First-principles data

| compound | symmetry | system | measured | functional | remark | result |
|---|---|---|---|---|---|---|
| Ra2P2S6 | P31m | - | - | r2SCAN+rVV10 | - | shear modulus G 14 GPa; Young's modulus of elasticity 35 GPa |
| Ga16RhSn6SbO40 | P1 | - | - | r2SCANh | - | volume 11.8 Å³ per atom |
| Be6SiCl4F12(110) surface | I-43m | - | - | r²SCAN | - | surface energy σ 0.40 J m⁻² |
| Na2Tl5Ag3Mg2Hg2S14 | C222 | - | - | r²SCAN | - | volume 25.8 Å³ per atom |
| intermetallic Ti4CuAu3 | Pmm2 | - | - | PBEsol | - | total magnetic moment per atom 0.00 μ_B/atom |
| Cs2SrTaO4F | Cmcm | - | - | r²SCAN | - | heat of formation -2.96 eV per atom |
| scandium hafnium nitride (ScHf3N) | Pmn2_1 | - | - | r²SCAN | - | total magnetic moment per atom 0.00 μ_B/atom |
| La5Au2Bi3Sb2 | R3m | - | - | r2SCAN+D4 | - | mass density 8.47 g cm⁻³; ΔE vs. competing phases 13 meV atom⁻¹; N(EF) 0.11 per eV per atom |
| SrSiP2 | I-42d | - | - | HSEsol | - | total magnetic moment per atom 0.00 μ_B/atom |
| Fe4B6O13 | I-42m | - | - | r2SCAN+U | - | mass density 3.85 g cm⁻³; ΔE vs. competing phases -18 meV atom⁻¹ |
| Sc5Zr3N8 | R-3m | - | - | r2SCAN+rVV10 | - | volume 11.6 Å³ per atom |
| V3W2Pb2 | I4/mmm | - | - | r²SCAN | - | mass density 11.72 g cm⁻³; cohesive energy of the solid 4.96 eV per atom; N(EF) 0.731 per eV per atom |
| SrPb2NdAlTi3O12 | C2/c | - | - | r²SCAN | - | heat of formation -3.00 eV per atom |
| intermetallic Ta3Ni4Pt2 | I4/mmm | - | - | r²SCAN | with spin-orbit coupling | ΔE vs. competing phases 53 meV atom⁻¹ |
| rhombohedral LaAlO3 | R-3c | (11-20) surface | - | band alignment (HSE06, as a correction to r2SCAN) | about 1.3 eV less on a face of like energy | hole barrier height Φh from cubic-phase SiC (HSE06) 0.94 eV; lower of the HSE06 electron and hole injection barriers from cubic SiC at the lowest-energy surface 0.94 eV |
| aluminum chromium oxide (Al2Cr4O9) | P-3c1 | - | - | HSE06 | - | maximum on-site magnetic moment 2.44 Bohr magnetons; energy gain of the FM state over the most stable alternative spin configuration -68 meV per magnetic atom |
| magnesium rhodium telluride (Mg2RhTe3) | P6_3/mmc | - | - | r²SCAN | - | total magnetic moment per atom 0.17 μ_B/atom |
| CsCuTeS7 | P-1 | - | - | r2SCAN+rVV10 | - | elongation ratio of the Wulff shape 1.25; flatness of the equilibrium crystal habit 1.19; fraction of the Wulff shape covered by the predominant {hkl} family 31 %; weighted surface energy γ̄ (Wulff shape) 0.15 J m⁻²; ΔEf (5 nm particle) -0.229 eV per atom; Wulff crystal sphericity 0.88 |
| Ba2SiSe2S2 | P2_1/m | - | - | r2SCAN+rVV10 | - | mass density 4.39 g cm⁻³; ΔE vs. competing phases -18 meV atom⁻¹; cohesive energy of the solid 4.80 eV per atom |
| yttrium zirconium nitride (Y3ZrN4) | Pm-3m | - | - | r²SCAN | - | shear modulus G 143 GPa; Young's modulus of elasticity 345 GPa |
| otavite (CdCO3) | - | - | - | HSE06 | - | theoretical energy band gap 4.75 eV |
| Ti2Mo2Tc2Al | R-3m | (11-23) surface | - | r²SCAN | - | surface energy σ 2.62 J m⁻² |
| GeO2(101) surface | I4_1/amd | - | - | r²SCAN | - | IP 8.27 eV |
| TaS2Cl2 | C2/m | - | - | r2SCAN+D4 | - | total magnetic moment per atom 0.00 μ_B/atom |
| radium hafnium sulfide (RaHfS3) | I4/mcm | - | - | r2SCAN+rVV10 | - | mass density 6.66 g cm⁻³; ΔE vs. competing phases -14 meV atom⁻¹; cohesive energy of the solid 5.65 eV per atom |
| thulium bismuth telluride (Tm16BiTe26) | C2/m | - | - | r2SCAN+rVV10 | - | volume 33.5 Å³ per atom |
| full-Heusler Fe2TiSi | - | - | - | r2SCAN+rVV10 | - | total magnetic moment per atom 0.00 μ_B/atom |
| cesium gadolinium scandium oxide (Cs3GdSc2O6) | C2/m | - | - | HSE06 | - | theoretical energy band gap 3.58 eV |
| CuGa15As15I | Cm | - | - | r2SCANh | - | ΔE vs. competing phases 46 meV atom⁻¹ |
| Sb2Te3 | Pmma | - | Sb2Te3 (R-3m): band gap 0.28 eV | r2SCAN+D4 | - | theoretical energy band gap 0.00 eV |
| MgTi2CN2 | P-3m1 | - | - | r²SCAN | - | B0 229 GPa |
| intermetallic FeCo3Ga4 | Im-3m | neutral vacancy on the iron sublattice (V_Fe), Fe-rich chemical potentials | - | r²SCAN | - | formation energy 0.40 eV |